First-principles data

gahnite (zinc aluminate) was studied in MACE-MPA-0 (machine-learned potential), where its volume equals 9.8 Å³ per atom. Experiment gives it a volume of 9.44 Å³/atom (diffraction). Within DFT-PBE, SiPt (I$\bar{4}$m2, no. 119) is found to have a density of states within about 0.2 eV of the Fermi level of 0.500 states/eV per atom and a mean Fermi velocity of 7.250 10⁵ m/s. Within DFT-r2SCAN, HfTiV$_{4}$H$_{8}$ (I$\bar{4}$, no. 82) (pressure: 16 GPa) is found to have a volume of 7.2 Å³ per atom. AuBiS$_{2}$ (P3m1, no. 156) was studied in DFT-PBE (remark: without LO-TO splitting), where its highest zone-center phonon frequency equals 218 cm⁻¹. Within DFT-PBEsol, Pt2NiGe2 (Amm2) (at 2.5 GPa) is found to have a density of states within about 0.2 eV of the Fermi level of 0.405 states/eV per atom. Li8PbO6 (R-3) was studied in PBE+D3 (remark: doubtful), where its hole mass (harmonic mean over directions) equals 1.950 m_e. Heusler Ni$_{2}$MnGe was studied in DFT-PBE (remark: without LO-TO splitting), where its highest zone-center phonon frequency equals 235 cm⁻¹. BaCaF$_{2}$Cl$_{2}$ (P4mm, no. 99) was studied in PBE+D3, where its mean electron effective mass equals 0.61 electron masses. GeSi$_{2}$N$_{4}$ (P2$_{1}$/m, no. 11) (-1.6% [010] uniaxial strain) was studied in DFT-PBEsol, where its volume equals 11.0 Å³ per atom. Within DFT-PBEsol, copper antimony disulfide (CuSbS$_{2}$) (Pnma, no. 62) (+1.8% shear deformation between [100] and [001]) is found to have a calculated band gap of 0.61 eV. Measurements on unstrained CuSbS2 (Pnma) find a band gap of 1.5 eV (approximate). InBiOTe (P4/nmm, no. 129) was studied in revTPSS (remark: doubtful: it includes the strain energy of another functional's geometry), where its formation energy equals -0.56 eV per atom. Ta$_{3}$AlC$_{2}$ (P6$_{3}$/mmc, no. 194) (-2.25% [0001] uniaxial strain) was studied in SevenNet-l3i5 (machine-learned potential), where its energy relative to the unstrained cell equals 3.915 meV/atom and its uniaxial stress, positive in tension equals -4.071 GPa. Within DFT-PBE, a 2D slab of NbWTe4 (both in-plane lattice constants changed by -1.5%) is found to have a density of states within about 0.2 eV of the Fermi level of 0.659 states/eV per atom, an energy relative to the unstrained cell of 4.798 meV/atom and a mean in-plane stress, positive in tension of -1.448 N/m. B$_{2}$NP (P3m1, no. 156) was studied in WC, where its mean electron effective mass equals 0.41 electron masses. Within DFT-r2SCAN, cubic cesium tin tribromide (Pm$\bar{3}$m, no. 221) (ε$_{biax}$ = +1% in the (110) plane, all other strains zero) (remark: doubtful: the result may have an error that comes from the set-up or the analysis) is found to have a mean electron effective mass of 0.15 electron masses. Within DFT (LDA), CdZnTe$_{2}$ (P$\bar{3}$m1, no. 164) is found to have a volume of 28.6 Å³ per atom. Within WC, GaBNP (P3m1, no. 156) is found to have a calculated band gap of 0.35 eV. NdIrAuSi$_{3}$ (P$\bar{6}$m2, no. 187) was studied in DFT-PBEsol, where its density of states within about 0.2 eV of the Fermi level equals 2.707 states/eV per atom, its spin polarisation near the Fermi level equals 85.31 % and its largest spin moment on one atom equals 3.266 μB. magnesium orthogermanate (Mg$_{2}$GeO$_{4}$) (Fd$\bar{3}$m, no. 227) (ε$_{biax}$ = +1% in the (110) plane) was studied in GLLB-SC, where its mean electron effective mass equals 0.40 electron masses. FePtPdNi (Pmmm) (-4.5% biaxial strain in the (010) plane) was studied in DFT (LDA), where its calculated band gap equals 0.00 eV. Within PET-OMat-S (machine-learned potential), V$_{4}$Ni$_{4}$SnSi$_{3}$ (P$\bar{4}$3m, no. 215) is found to have a volume of 14.5 Å³ per atom. AlBN$_{2}$ (Pm, no. 6) (ε$_{biax}$ = +2.4% in the (001) plane, all other strains zero) was studied in HSE06@PBE, where its calculated band gap equals 2.91 eV. CrO (P42/mmc) (+0.8% biaxial strain in the (001) plane) was studied in DFT-r2SCAN, where its lattice constant a equals 2.961 Å, its lattice constant c equals 5.344 Å, its density equals 4.820 g/cm³, its mean distance to the nearest neighbour equals 1.994 Å, its shortest distance from Cr to its first shell of neighbours equals 1.994 Å and its longest distance from Cr to its first shell of neighbours equals 1.994 Å. Within DFT-r2SCAN, GeSi$_{3}$ (P3m1, no. 156) (ε$_{biax}$ = -1.5% in the (0001) plane) (remark: doubtful) is found to have a mean electron effective mass of 0.24 electron masses.